- GaHf₄MgN₂ in No. 187: PBEsol atomic volume 16 A^3/atom
- Cu₂ScTi in No. 123: PET-OMat-S (machine-learned potential) lowest Γ-point phonon frequency excluding acoustic modes (imaginary reported as negative) 130.5 cm⁻¹
- AgO₃S in No. 11: PBEsol elastic Debye temperature θ_D 264.0 K
- AlLiO₂ in No. 194: MS-PBEl hole conductivity effective mass (directional harmonic mean) 1.182 m0
- BiScTe₃ in No. 160: PET-OMAD-S (machine-learned potential) (remark: without LO-TO splitting) highest Γ-point phonon frequency 215 cm⁻¹
- Ba₅Sn in No. 123: PBEsol atomic volume 51 A^3/atom
- C₃In₂N₆ in No. 12: HSE06 computed E_g (direct) 2.619 eV
- O₂V in No. 225, same cell size and shape as WO₂: vdW-DF2 c12 8.26 GPa, c44 17.45 GPa, highest spin magnetic moment among all atomic sites 1.159 μ_B, polycrystalline Poisson's ratio ν (Hill average) 0.310, longitudinal sound speed in the polycrystalline material 6.709 km/s, aggregate shear-wave velocity V_S 3.519 km/s
- AsCu3 in Pm-3m: r²SCAN electronic density of states near the Fermi level (within about 0.2 eV) 0.281 states/eV per atom
- Nb3P2 in P4/mbm: HSE06 electronic density of states near the Fermi level (within about 0.2 eV) 0.512 states/eV per atom
- Pb₃Ti₂ in No. 43, same cell size and shape as Ti₂In₃: r²SCAN average nearest-neighbor distance 2.853 Å, average nearest-neighbor distance at the 12-coordinate Pb site 3.074 Å
- C₄Pb₇Si in No. 156, at 2 GPa: r2SCAN+rVV10 cell length a 3.570 Å, lattice parameter c 24.98 Å, mass per unit volume 9.198 g/cm^3, average nearest-neighbor distance 2.172 Å, smallest first-neighbour distance of carbon 1.316 Å, distance from carbon to the furthest atom in its first coordination sphere 2.272 Å
- B4P3Sb in Amm2: r²SCAN cell length a 3.330 Å, lattice parameter b 6.683 Å, lattice parameter c 9.472 Å, mass per unit volume 4.063 g/cm^3, average nearest-neighbor distance 1.991 Å
- NbO₄Sc in No. 115, same cell size and shape as YNbO₄: evGW0@r2SCAN computed electronic band gap 3.2 eV; vs observed: unstrained NbO4Sc (monoclinic wolframite-type, P2/c): band gap 4.8 eV (powder, UV-vis diffuse reflectance)
- Ge₃SiSn₄ in No. 160: SevenNet-l3i5 (machine-learned potential) formation energy 0.1 eV per atom
- Cl₆CsFeMn in No. 162: SOGGA magnetic moment 1.0 μB/atom
- Co4ZnSi3 in R3, -2.4% biaxial strain in the (0001) plane, other dimensions held: PBEsol electronic density of states near the Fermi level (within about 0.2 eV) 0.755 states/eV per atom, electron spin polarization in an energy window around E_F -6.80 %, highest spin magnetic moment among all atomic sites 0.276 μ_B, strain energy 21.83 meV per atom, avg. in-plane stress (+ = tension) -13.64 GPa
- half-Heusler CuMgSb: PBEsol (remark: without LO-TO splitting) highest Γ-point phonon frequency 217 cm⁻¹
- Ba₂O₆PbTi in No. 123: HSE06 computed electronic band gap 1.1 eV
- Ga₂O₆Sn₇ in No. 12: r²SCAN computed electronic band gap 0.0 eV
- wurtzite TeZn in No. 186, biaxially strained by -0.8% in the (10-10) plane: bond-order (force field) strain energy 1.018 meV per atom, avg. in-plane stress (+ = tension) -0.758 GPa
- BaCuSe₃Sn in No. 11, biaxially strained by -2% in the (010) plane: PBEsol electronic density of states near the Fermi level (within about 0.4 eV) 0.400 states/eV per atom, strain energy 3.799 meV per atom, avg. in-plane stress (+ = tension) -1.333 GPa
- Au in Im-3m: SCAN computed electronic band gap 0.0 eV; vs observed: Au (Fm-3m): band gap 0 eV (a metal, no gap)
- rock-salt HgTe in Fm-3m, at 1 GPa: r²SCAN atomic volume 28 A^3/atom; vs observed: HgTe (F-43m) at ambient pressure: volume 33.85 Å³/atom (diffraction)
- Ca₂O₆RuSb in No. 12: MACE-MPA-0 (machine-learned potential) atomic volume 12 A^3/atom
- HfRu₃Si₄ in No. 6: PET-OMat-S (machine-learned potential) lowest Γ-point phonon frequency excluding acoustic modes (imaginary reported as negative) 74.92 cm⁻¹
- SeTeV₆ in No. 148: PBEsol+DMFT maximum long-time d-shell magnetic moment in the paramagnetic phase 0.133 μ_B, maximum short-time (τ = 0) d-shell moment 1.885 μ_B, quasi-particle mass in units of the bare band mass 1.265
- Cr₅Ta in No. 65: SevenNet-l3i5 (machine-learned potential) VRH shear modulus G 44.25 GPa, Hill Young's modulus E_H 123.5 GPa, polycrystalline Poisson's ratio ν (Hill average) 0.396, longitudinal sound speed in the polycrystalline material 5.193 km/s, aggregate shear-wave velocity V_S 2.158 km/s, elastic Debye temperature θ_D 310.4 K
- Cs₃RbSe₂ in No. 115: LDA atomic volume 44 A^3/atom
- Al₅As₄Bi₃In₂ in No. 160: r²SCAN computed electronic band gap 0.0 eV
- Al₆Fe₅Mn in No. 123, [110], [001] shear strain component = +1.12%: rMS-RPBEl computed electronic band gap 0.0 eV
- AlSc₂ in No. 194, biaxially strained by +0.5% in the (10-10) plane: r²SCAN electronic density of states near the Fermi level (within about 0.2 eV) 1.198 states/eV per atom, strain energy 0.422 meV per atom, avg. in-plane stress (+ = tension) 0.708 GPa